Computed values

Formula & Symmetry & System & Functional & Remark & Energy of formation [eV per atom] & measured \\
\hline
Nb3RuCN2 & I4mm & - & GGA-PBEsol & - & -0.69 & - \\
Ba$_{4}$ZnCdSn$_{2}$ & R-3m, #166 & - & r²SCAN & - & -0.57 & - \\
Hf$_{2}$Ti$_{5}$IrSi$_{8}$ & Pm, #6 & - & LDA & doubtful: it includes the strain energy of another functional's geometry & -0.76 & - \\
Pt3Cd3Al2 & Pmm2 & - & GGA-PBE & - & -0.36 & - \\
W$_{2}$CoZn$_{2}$O$_{8}$ & C2/c, #15 & - & PBE+U & - & -1.88 & - \\
In$_{2}$AlGaO$_{6}$ & R3, #146 & - & GGA-PBE & - & -1.94 & - \\
GaBAsSb & R3m, #160 & - & revTPSS & doubtful: it includes the strain energy of another functional's geometry & 0.22 & - \\
Sb$_{2}$O$_{3}$ & Pccn, #56 & - & SevenNet-0+D3(BJ) (machine-learned potential) & - & -1.42 & formation enthalpy -1417 kJ/mol for Sb4O6, or -1.469 eV/atom (orthorhombic, single crystal, 298 K) \\
MoWS$_{4}$ & P-6m2, #187 & - & GGA-PBEsol & doubtful: it includes the strain energy of another functional's geometry & -1.01 & - \\
ReMoO6 & P4212 & - & LDA & doubtful & -2.10 & - \\
Sn$_{2}$Ge$_{2}$Se$_{2}$TeS & Pm, #6 & - & r²SCAN & doubtful: it includes the strain energy of another functional's geometry & -0.24 & - \\
Ge2SiN4 & I-42d & - & PET-OMAD-S+D3(BJ) (machine-learned potential) & - & -0.59 & - \\
Sc4Se3Te3 & Cm & - & LDA & doubtful: it includes the strain energy of another functional's geometry & -1.33 & - \\
LuBiGa$_{2}$O$_{6}$ & P-3m1, #164 & - & GGA-PBE & doubtful: it includes the strain energy of another functional's geometry & -2.14 & - \\
TiPtS$_{2}$Se$_{2}$ & P3m1, #156 & - & PBE+D3(BJ) & - & -0.80 & - \\
GaAlN$_{2}$ & P3m1, #156 & P3m1 order with 17% unlike pairs & PBEsol+D3 & doubtful: it includes the strain energy of another functional's geometry & -1.03 & - \\
YScB$_{4}$N$_{6}$ & Cm, #8 & - & PET-OMAD-S (machine-learned potential) & - & -1.30 & - \\
Zr3Mo3Bi2 & R32 & - & PET-MAD-S 1.6 (machine-learned potential) & - & -0.01 & - \\
SnSi$_{4}$C$_{5}$ & P3m1, #156 & - & PET-MAD-S 1.6 (machine-learned potential) & - & -0.01 & - \\
TaSTe & P-6m2 & - & PBE+D3(BJ) & - & -0.70 & - \\
ZrTiO$_{4}$ & Pmn2$_{1}$, #31 & - & GGA-PBE & - & -3.19 & ZrTiO4 (Pbcn): formation enthalpy -2024.1 kJ/mol (298 K) \\
Ca$_{2}$BiNbO$_{6}$ & I4/m, #87 & - & GGA-PBEsol & - & -2.48 & - \\
Mo$_{2}$WN$_{3}$ & Cmc2$_{1}$, #36 & - & MACE-MPA-0 (machine-learned potential) & - & -0.33 & - \\
As2 Cl2 Nb1 Sb1 & P6̄m2 & - & optB88-vdW & - & -0.27 & - \\
Mn$_{2}$P & P-62m, #189 & spins ferromagnetic & GGA-PBEsol & - & -0.59 & - \\
WSSe & R3m & - & r²SCAN & doubtful: it includes the strain energy of another functional's geometry & -0.73 & - \\
B1 LuS & - & - & r²SCAN+D4 & - & -2.21 & formation enthalpy -416.6 kJ/mol, or -2.159 eV/atom (powder, 298 K, Knudsen effusion mass spectrometry with Gibbs-Duhem integration) \\
Mn2CoNi & Pmmm & - & r²SCAN & doubtful: it includes the strain energy of another functional's geometry & 0.02 & - \\
SnZnS2 & P-6m2 & - & LDA & - & -0.46 & - \\
CsRbCo$_{2}$F$_{8}$ & P4/nmm, #129 & - & PBE+U & - & -2.57 & - \\
Ir$_{5}$NiGe$_{3}$Si$_{3}$ & Imm2, #44 & - & WC & doubtful: it includes the strain energy of another functional's geometry & -0.23 & - \\
SnSi$_{3}$ & C2, #5 & - & PBE+SOC & doubtful: it includes the strain energy of another functional's geometry & 0.26 & - \\